First-principles data

* Mg₂ScWO₆ (R3): r²SCAN+rVV10 density of states within about 0.2 eV of the Fermi level 0.692 states/eV per atom
* HfSi5N8 (I-4), +3% biaxial strain in the (001) plane: evGW0@r²SCAN calculated band gap 4.8 eV
* vanadium(IV) oxyfluoride (C2/c): PET-OMat-S (machine-learned potential) volume 13 Å³ per atom
* Hf₅Ga₂Si₃ (R3̄m): MACE-MPA-0 (machine-learned potential) (remark: without LO-TO splitting) highest zone-center phonon frequency 344 cm⁻¹
* C40 TiSi2 (P6222): GGA-PBEsol density of states within about 0.2 eV of the Fermi level 0.397 states/eV per atom
* Pd₃SnSSe₄ (P3m1): r²SCAN+rVV10 formation energy -0.3 eV per atom
* MgBi4O8 (P-1): LDA mean electron effective mass 0.63 electron masses
* ordered Hf₀.₅Ti₀.₅Au₄Zn₃ (Cmmm), +1.2% uniaxial strain along [100]: MACE-MPA-0 (machine-learned potential) volume 17 Å³ per atom
* Sc₄BSb₂ (I4/mmm): GGA-PBEsol formation energy -0.8 eV per atom
* Pb₆SSe₂Te₃ (C2/m): PET-MAD-S 1.6 (machine-learned potential) shear modulus (Hill average) 21.70 GPa, Young's modulus (Hill average) 55.92 GPa, Poisson's ratio (Hill average) 0.288, longitudinal speed of sound in a polycrystal 3.040 km/s, transverse speed of sound in a polycrystal 1.658 km/s, elastic Debye temperature 173.7 K
* ordered Zr₀.₂Ti₀.₈Se₂ (P3̄m1), at 4 GPa: OFR2 calculated band gap 0.0 eV
* ordered BaSn₀.₇₅Ge₂.₂₅ (Cm), -1.6% uniaxial strain along [001]: HSE calculated band gap 0.0 eV
* FePd₂Al₃ (P4/mmm): MACE-MPA-0 (machine-learned potential) elastic constant C44 94.64 GPa, Poisson's ratio (Hill average) 0.314, longitudinal speed of sound in a polycrystal 6.036 km/s, transverse speed of sound in a polycrystal 3.146 km/s, elastic Debye temperature 441.4 K
* Au2CuAgIn4Te8 (Amm2), +1% biaxial strain in the (001) plane: r²SCAN volume 33 Å³ per atom
* Zr2CuAsP (P3m1), at 10 GPa: HSE density of states within about 0.2 eV of the Fermi level 0.372 states/eV per atom
* C₁₂H₁₀P₂Te₂ (P1): MACE-MPA-0+D3(BJ) (machine-learned potential) (remark: doubtful: it relaxed to a cell whose proportions differ from the given one's by over 8%) formation energy 0.1 eV per atom
* ordered Al₀.₂₅Ga₀.₇₅As₀.₂₅Sb₀.₇₅ (P3m1): r²SCAN lattice constant a 4.255 Å, lattice constant c 14.04 Å, density 5.101 g/cm³, mean distance to the nearest neighbour 2.583 Å, shortest distance from Sb to its first shell of neighbours 2.626 Å, longest distance from Sb to its first shell of neighbours 2.678 Å
* KUCuTe₃ (Cmcm): HSE net magnetic moment 0.3 μB per atom
* BaCuTeF (P4/nmm): GGA-PBEsol lattice constant a 4.363 Å, lattice constant c 9.261 Å, density 6.547 g/cm³, mean distance to the nearest neighbour 2.637 Å [measured: a = 4.43, c = 9.371 Å (cell quoted from ICSD entry 245624)]
* Li₁₀Zn₄O₉ (P4₂/nmc), +1.5% biaxial strain in the (001) plane: PET-OMat-S (machine-learned potential) volume 10 Å³ per atom
* CaLaPt₂Ni₆B₂ (P6/mmm): PET-OMat-S (machine-learned potential) lowest optical phonon at the zone centre (negative if imaginary) 62.69 cm⁻¹
* CaNiO₃ (Pm3̄m): HSE spin polarisation near the Fermi level -11.44 %
* Ag₃NpO₄ (Fmmm): SevenNet-l3i5 (machine-learned potential) formation energy -1.2 eV per atom
* ε-InSe (P-6m2), +1.2% uniaxial strain along [11-20]: evGW0@r²SCAN calculated smallest direct gap 1.358 eV [measured: unstrained InSe (P-6m2): band gap 1.31 eV (4 K, near-band-edge photoluminescence peak)]